DFT results

Li$_2$MgIr (space group F$\bar{4}$3m, #216) by PBE => mean atomic volume 14.9 Å^3/atom
KTiF$_5$ (space group Cmcm, #63) by PBE => mean atomic volume 17.3 Å^3/atom
MnCrSbO$_6$ (space group P312, #149) by r2SCAN => formation energy per atom -1.89 eV atom⁻¹
Ca$_2$Tb$_3$GaSi$_2$ (space group Cmcm, #63) by r2SCAN => formation energy per atom -0.59 eV atom⁻¹
WIr (space group P4/mmm, #123) by r2SCAN => shear modulus of elasticity 211 GPa, modulus of elasticity in tension 529 GPa
SrHgSnS$_4$ (space group Ama2, #40) by r²SCAN+rVV10 => mean atomic volume 25.8 Å^3/atom
KU2O6 (space group P42/mmc) by r²SCAN+U => mean atomic volume 16.9 Å^3/atom
BaCaSb (space group I4/mmm, #139) by r²SCAN+rVV10 => net magnetic moment μ 0.00 Bohr magnetons per atom
Cs$_2$CuFeO$_4$ (space group I$\bar{4}$, #82) by r²SCAN+rVV10 => theoretical band-gap energy 0.00 eV
NaReO$_3$ (space group Fd$\bar{3}$m, #227) by r2SCAN => net magnetic moment μ 0.40 Bohr magnetons per atom
GdPtCu$_3$Be (space group R3m, #160) by r2SCAN => B$_0$ 140 GPa
rock-salt EuS by r²SCAN+D3 => mean atomic volume 24.8 Å^3/atom; vs experiment: volume 26.58 Å³/atom (diffraction)
Pd2AsSe3 (space group P21) by r2SCAN => B$_0$ 96 GPa
LiSiB (space group P6$_3$mc, #186) by r2SCAN => formation energy per atom -0.11 eV atom⁻¹
Lu$_4$Bi$_3$ (space group I$\bar{4}$3d, #220) by r2SCAN => net magnetic moment μ 0.40 Bohr magnetons per atom
KMnOF$_3$ (space group Pmmm, #47) by r²SCAN+U => net magnetic moment μ 0.00 Bohr magnetons per atom
CaMn$_3$GeO$_8$ (space group Cm, #8) by r2SCAN => theoretical band-gap energy 1.35 eV
RbMnAs (space group P4/nmm, #129) by r²SCAN+rVV10 => maximum magnetic moment on an individual atom 4.09 μ_B, μ_0M_s 0.00 T, min(E$_{non}$-FM) − E$_{FM}$ -354.1 meV per magnetic atom; vs experiment: ordered moment 4.05 μB (powder, for Mn, 10.6 K, neutron diffraction)
Cs$_3$FeS$_3$ (space group C2/m, #12) by r²SCAN+rVV10 => formation energy per atom -1.22 eV atom⁻¹
FeClF (space group P2$_1$, #4) by r²SCAN+U => net magnetic moment μ 0.00 Bohr magnetons per atom
LiBaCl3 (space group C2221) by r²SCAN+rVV10 => D$_{calc}$ 3.39 g/cm^3, cohesive energy (E$_{coh}$) 4.19 eV atom⁻¹
LaVO2N (space group C2) by r2SCAN => maximum magnetic moment on an individual atom 0.83 μ_B, μ_0M_s 0.00 T, min(E$_{non}$-FM) − E$_{FM}$ -27 meV per magnetic atom
Ac$_3$SnS$_3$ (space group C2, #5) by r²SCAN+rVV10 => D$_{calc}$ 7.40 g/cm^3, decomposition energy (negative if stable) 33 meV atom⁻¹, cohesive energy (E$_{coh}$) 5.50 eV atom⁻¹
PtIrF8 (space group P-1) by r2SCAN => net magnetic moment μ 0.00 Bohr magnetons per atom